| Crystal | Space group | Case | Method | Remark | Formation energy [eV/atom] | observed |
|---|---|---|---|---|---|---|
| Al2YBiO6 | No. 8 | - | WC | doubtful: it includes the strain energy of another functional's geometry | -2.73 | - |
| Sr4Po3S | No. 221 | - | r2SCAN | - | -1.85 | - |
| ZrNi2Si2 | P4/nmm | - | OFR2 | doubtful: it includes the strain energy of another functional's geometry | -0.81 | - |
| Sr2PdCuAs2 | No. 187 | - | LDA | doubtful: it includes the strain energy of another functional's geometry | -0.91 | - |
| SrYAuSe2S | No. 6 | - | PET-OMAD-S (machine-learned potential) | - | -1.52 | - |
| CaZnPH | No. 186 | - | BLYP | doubtful: it includes the strain energy of another functional's geometry | -0.79 | - |
| SrCaYAgSe4 | No. 10 | - | PET-OMAD-S (machine-learned potential) | - | -1.59 | - |
| Mo5Ag | No. 10 | - | MACE-MPA-0 (machine-learned potential) | - | 0.25 | - |
| Hf3ZrFe4Cu2 | No. 1 | - | r2SCAN+rVV10 | - | 0.11 | - |
| ZrTa2NbN4 | No. 187 | - | SevenNet-l3i5 (machine-learned potential) | - | -1.27 | - |
| Cu3Sc3SiSe8 | No. 81 | - | r2SCAN | - | -1.01 | - |
| Sr4Cu3AgZn2 | No. 8 | - | r2SCAN | - | -0.14 | - |
| α-TiO | - | - | PBEsol | - | -2.67 | formation enthalpy = -542.6 kJ/mol (298 K, Kubaschewski thermochemical tables) |
| Cu4NiAgAl6 | I4/mmm | - | revTPSS | doubtful: it includes the strain energy of another functional's geometry | -0.19 | - |
| CeIr2Ge2 | P4/nmm | - | SOGGA | doubtful: it includes the strain energy of another functional's geometry | -0.77 | - |
| FeAl | Imma | - | PET-OMat-S (machine-learned potential) | - | -0.29 | FeAl (B2, Pm-3m): formation enthalpy = -12.2 kcal/mol |
| MoReS3Se | No. 10 | 2D sheet, number of layers: 1 | r2SCAN+D3(BJ) | - | -0.60 | - |
| ZnSnO3 | Pnc2 | - | LDA | doubtful: it includes the strain energy of another functional's geometry | -1.86 | - |
| CaNiAl | No. 57 | - | vdW-DF2 | doubtful: it includes the strain energy of another functional's geometry | -0.51 | - |
| HfTi3In2Al2 | No. 107 | - | LDA | doubtful: it includes the strain energy of another functional's geometry | -0.32 | - |
| Ga2PSb | No. 31 | - | SCAN | doubtful: it includes the strain energy of another functional's geometry | -0.24 | - |
| Ba4In2Te5Se3 | No. 1 | - | PBEsol | - | -1.18 | - |
| ZrMnZn4 | No. 216 | - | PET-OMat-S (machine-learned potential) | - | -0.13 | - |
| Y8FeGa2 | C2/m | - | LDA | doubtful: it includes the strain energy of another functional's geometry | -0.19 | - |
| Nb2W2Mo3C7 | No. 156 | - | MACE-MPA-0 (machine-learned potential) | - | -0.13 | - |
| Ge2N2S | No. 36 | - | optB88-vdW | doubtful: it includes the strain energy of another functional's geometry | -0.19 | - |
| MgCuSTe | No. 9 | - | HSE06 | doubtful: it includes the strain energy of another functional's geometry | -0.63 | - |
| TiMoSi | No. 189 | - | r2SCAN | - | -0.61 | - |
| BaCuGa3 | No. 107 | - | r2SCAN | - | -0.39 | - |
| Ag2O3 | Fdd2 | - | SevenNet-l3i5 (machine-learned potential) | - | 0.07 | formation enthalpy = 33.9 kJ/mol (298 K) |
| TaW2Mo2Si10 | No. 139 | - | r2SCAN | - | -0.39 | - |
| SnBi4S7 | No. 8 | - | LDA | doubtful: it includes the strain energy of another functional's geometry | -0.46 | - |